PBEsol predicts that Ba2N (space group R-3m) (+2.4% (0001) biaxial strain, out-of-plane dimension fixed) has a resistivity–mean free path product in the basal plane of 24.60 10⁻¹⁶ Ω m², a ρ0λ along c of 98.96 10⁻¹⁶ Ω m², a strain energy of 7.380 meV/atom and an average in-plane stress (tensile positive) of 1.418 GPa.
PET-OMAD-S (machine-learned potential) gives SiC7 (space group P-43m) a volume per atom of 6.8 Å3/atom.
LDA gives BN (space group P-6m2) (at 1.5 GPa) a theoretical band-gap energy of 4.17 eV. Measurements on BN (P-6m2) at ambient pressure find an optical gap of 6.04 eV (deep-UV cryogenic micro-photoluminescence of the exciton).
PET-OMAD-S (machine-learned potential) predicts that zinc-blende CdTe (space group F-43m) (+1.2% biaxial strain in the (001) plane) has a strain energy of 1.137 meV/atom and an average in-plane stress (tensile positive) of 0.458 GPa.
EAM (force field) predicts that PdPt3 (space group Pm-3m) has a volume per atom of 14.9 Å3/atom.
vdW-DF-C09 gives ZnTe (space group F-43m) a volume per atom of 29.0 Å3/atom. As measured, it has a volume of 28.08 Å³/atom (diffraction).
PBEsol gives GaSrSiH (space group P3m1) ((0001) biaxial strain, ε = +2%) an a of 4.232 angstrom, a unit-cell edge length c of 4.756 angstrom, a density of 4.196 g/cc, a minimum first-shell distance around Sr of 2.475 angstrom and a maximum distance from Sr to its first-shell neighbors of 2.475 angstrom. In the lab, unstrained GaSrSiH (P3m1) shows a = 4.188, c = 5.003 Å (diffraction).
PET-OMAD-S (machine-learned potential) gives Ag (space group Fm-3m) (at 9 GPa) a bulk modulus of 159 GPa. When Ag (Fm-3m) at ambient pressure is measured, the bulk modulus is 101.2 GPa (single crystal, from literature single-crystal elastic constants).
PBEsol predicts that TaNbC2 (space group P-3m1) has a direction-averaged resistivity scaling figure of merit (ρ0λ) of 10.94 10⁻¹⁶ Ω m², a resistivity–mean free path product in the basal plane of 13.21 10⁻¹⁶ Ω m², a ρ0λ along c of 8.137 10⁻¹⁶ Ω m², a Poisson's ratio (Voigt–Reuss–Hill average) of 0.265, a polycrystalline longitudinal sound velocity of 7.020 km s⁻¹ and a transverse wave speed cT in a polycrystalline solid of 3.972 km s⁻¹.
LDA gives TiCu (space group Pmma) a net spin moment of 0.00 μB/atom.
revPBE+D3(BJ) predicts that GeSiC2 (space group P-4m2) (uniaxial [001] strain of -1%) has a theoretical band-gap energy of 1.69 eV.
PBEsol predicts that Ta2NbC3 (space group P-3m1) has a bulk modulus of 336 GPa.
revTPSS gives In4P3Sb (space group I-42m) a directionally averaged hole effective mass (harmonic mean) of 0.082 m_e.
PET-OMAD-S (machine-learned potential) gives Mo2AsB (space group P-6m2) a VRH shear modulus G of 139.2 GPa, an E_Hill of 345.6 GPa, a C11 of 336.9 GPa, a C12 of 121.6 GPa, a C13 of 159.0 GPa and a C33 of 494.5 GPa.
revPBE+D3(BJ) predicts that Ca4S3O (space group Pm-3m) has an E_form of -2.42 eV per atom.
GFN1-xTB (tight binding) predicts that zinc-blende GaAs (space group F-43m) has a volume per atom of 24.1 Å3/atom. When GaAs (F-43m) is measured, the volume is 22.59 Å³/atom (diffraction).
PBEsol gives B2 TiRu (space group Pm-3m) (-0.5% biaxial strain in the (001) plane) a density of states N(E) averaged over approximately EF ± 0.2 eV of 0.268 states/eV per atom, a Fermi velocity averaged over the Fermi surface of 6.698 10⁵ m/s, a direction-averaged Drude plasma frequency of 5.030 eV, a bare in-plane plasma frequency ωp,ab of 5.063 eV, a free-carrier plasma energy in the c direction of 4.963 eV and a direction-averaged resistivity scaling figure of merit (ρ0λ) of 14.27 10⁻¹⁶ Ω m².
optB88-vdW gives Ga2Al2Ca (space group P-3m1) an E_form of -0.27 eV per atom.
PBE predicts that CdO (space group Fm-3m) (+2.4% uniaxial strain along [111]) has a density of states N(E) averaged over approximately EF ± 0.2 eV of 0.041 states/eV per atom.
PBEsol predicts that α-Mg3Sb2 (uniaxial [11-20] strain of -1%) (remark: without LO-TO splitting) has a highest Γ-point phonon frequency of 247 cm^-1.
PBEsol gives AlGaN2 (space group P4/mmm) (at 5 GPa) a volume per atom of 8.7 Å3/atom.
PBE gives Y2Ni3S2 (space group R-3m) (remark: doubtful) a density of states N(E) averaged over approximately EF ± 0.2 eV of 0.376 states/eV per atom.
PBEsol predicts that Cd2SSe (space group P-4m2) has a directionally averaged hole effective mass (harmonic mean) of 0.187 m_e, a VRH shear modulus G of 16.24 GPa, an E_Hill of 44.45 GPa, a C11 of 84.10 GPa and a C12 of 35.51 GPa.
r²SCAN+D4 gives LaCa3 (space group Pm-3m) (remark: doubtful) a density of states N(E) averaged over approximately EF ± 0.4 eV of 1.613 states/eV per atom.
HSE06@PBE predicts that wurtzite ZnS (space group P63mc) (-3% uniaxial strain along [0001], other dimensions held) has a theoretical band-gap energy of 3.64 eV. Experiment gives unstrained ZnS (2H, P63mc) a band gap of 3.91 eV (2 K, gap at Gamma).
PET-OMat-S (machine-learned potential) gives Ta2Mo3 (space group R-3m) a volume per atom of 16.7 Å3/atom.
r²SCAN gives cubic AlAs a directionally averaged hole effective mass (harmonic mean) of 0.268 m_e.
HSE06@PBE gives zincite (ZnO) a theoretical direct gap Eg,dir of 2.574 eV. Experiment gives it a band gap of 3.25 eV (direct).
MACE-MPA-0 (machine-learned potential) gives ZrHfC2 (space group R-3m) (remark: without LO-TO splitting) a highest Γ-point phonon frequency of 686 cm^-1.
r²SCAN predicts that CsCl-type AuLu (+3% (001) biaxial strain, out-of-plane dimension fixed) has a resistivity–mean free path product in the basal plane of 11.13 10⁻¹⁶ Ω m², a ρ0λ along c of 11.97 10⁻¹⁶ Ω m² and an average in-plane stress (tensile positive) of 6.143 GPa.
PBEsol gives PtHfSi (space group F-43m) an a of 6.039 angstrom, a density of 12.11 g/cc, a mean nearest-neighbour (NN) spacing of 2.615 angstrom, a minimum first-shell distance around Hf of 2.615 angstrom and a maximum distance from Hf to its first-shell neighbors of 2.615 angstrom.
r²SCAN gives WNbAlC (space group P-6m2) an electron-phonon resistivity at 300 K of 22.3 uOhm cm.